1. intermetallic RuIr in Pm-3m, No. 221: optB88-vdW (remark: doubtful: it includes the strain energy of another functional's geometry) enthalpy of formation 0.59 eV/atom
2. indium aluminum carbide (InAl3C3) in P-6m2, No. 187, +0.5% uniaxial strain along [0001]: LDA unit-cell edge length a 3.374 Å, c-axis length 9.400 Å, density ρ 4.153 g/cm^3, avg. NN distance r_NN 2.002 Å, shortest C–neighbor distance in the first coordination shell 1.948 Å, maximum distance from C to its first-shell neighbors 2.125 Å
3. titanium molybdenum nitride (TiMoN2) in P3m1, No. 156, +2.4% biaxial strain in the (0001) plane, other dimensions held: PBE theoretical E_g 0.00 eV
4. Ga2Sn in P63/mmc: PBEsol volume 21.0 Å³/atom
5. Fe4Co3Ni in P4/mmm, +3.38% shear strain between [100] and [001]: PET-OMat-S (machine-learned potential) strain energy 4.530 meV/atom, shear stress 3.759 GPa
6. intermetallic BaCaMn2Bi4 in P4mm, No. 99, -2% biaxial strain in the (100) plane: PBEsol (remark: not the ground state) volume 27.7 Å³/atom
7. zirconium tin selenide (ZrSn3Se8) in R-3m, No. 166: PBEsol volume 26.2 Å³/atom
8. MgGeN2 in R-3m, No. 166: GW (G0W0 from PBE) theoretical direct band gap 4.142 eV; vs measured: MgGeN2 (Pna21): band gap = 4.28 eV (film, optical transmittance)
9. Pt3Se4Te2 in P3m1, No. 156, +2% biaxial strain in the (0001) plane: LDA (VWN) electronic density of states near the Fermi level (within about 0.2 eV) 0.342 states/eV per atom
10. nickel aluminum carbide (Ni3AlC) in Pm-3m, No. 221: TPSS (remark: doubtful: the average over energy may be far from the value at the Fermi level itself, and can even change the other way) electronic density of states near the Fermi level (within about 0.2 eV) 0.404 states/eV per atom
11. intermetallic PtInAl in F-43m, No. 216: PBEsol unit-cell edge length a 6.157 Å, density ρ 9.589 g/cm^3, avg. NN distance r_NN 2.666 Å, shortest Pt–neighbor distance in the first coordination shell 2.666 Å, maximum distance from Pt to its first-shell neighbors 2.666 Å
12. rutile GeO2 in P42/mnm: HSE06@PBE theoretical direct band gap 3.760 eV; vs measured: band gap = 4.68 eV (rutile, 10 K, optical absorption)
13. lead zirconium tin oxide (Pb2ZrSnO6) in Cm, No. 8, +2.4% biaxial strain in the (001) plane: PBEsol strain energy 10.97 meV/atom, average in-plane normal stress (+ tensile, − compressive) 5.099 GPa
14. Ga6TeSe2S3, nanosheet, +0.8% uniaxial strain along a shortest lattice vector: PET-OMat-S (machine-learned potential) strain energy 0.420 meV/atom, σ_2D (uniaxial, tensile positive) 0.509 N/m
15. Ga5Al2P2As5 in R3m, +3% uniaxial strain along [1-100]: PBE unit-cell edge length a 4.095 Å, c-axis length 68.48 Å, density ρ 4.285 g/cm^3, avg. NN distance r_NN 2.448 Å, shortest Al–neighbor distance in the first coordination shell 2.439 Å, maximum distance from Al to its first-shell neighbors 2.495 Å
16. barium cadmium phosphide (BaCd2P2) in P-3m1, No. 164, +0.8% biaxial strain in the (0001) plane: PBEsol (remark: doubtful) electron band mass 0.06 m₀
17. lead oxide (PbO), nanosheet: PBE EA 1.86 eV
18. ZrO2 in Pca21, +1% biaxial strain in the (001) plane: PBEsol (remark: doubtful) electron band mass 1.89 m₀
19. Ti3MoSi3Ge in Pm, -1% uniaxial strain along [100]: r2SCAN unit-cell edge length a 4.416 Å, b-axis length 3.541 Å, c-axis length 7.520 Å, density ρ 5.597 g/cm^3, avg. NN distance r_NN 2.568 Å, shortest Ge–neighbor distance in the first coordination shell 2.617 Å
20. CSiO4 in P321, No. 150: r2SCAN electron band mass 0.65 m₀
21. Sb4Se3S3 in Pmn21, No. 31, -1.6% biaxial strain in the (010) plane: r²SCAN+D4 theoretical direct band gap 1.087 eV; vs measured: Sb4Se3S3 (alloy, Pnma): band gap = 1.33 eV (nanostructure, optical absorption)
22. WCrS2Se2 in P3m1, No. 156, -2% biaxial strain in the (0001) plane: PBE+D3(BJ) (remark: without LO-TO splitting) ω_max(Γ) 475 1/cm
23. scandium hafnium tantalum oxide (ScHf2TaO8) in I-4, No. 82, +1% biaxial strain in the (001) plane: PBEsol perpendicular strain ε_⊥ along the (001) normal -0.490 %
24. CsSe2O6 in R-3m, No. 166, on the lattice of CsTe2O6: LDA (remark: doubtful) electronic density of states near the Fermi level (within about 0.4 eV) 0.278 states/eV per atom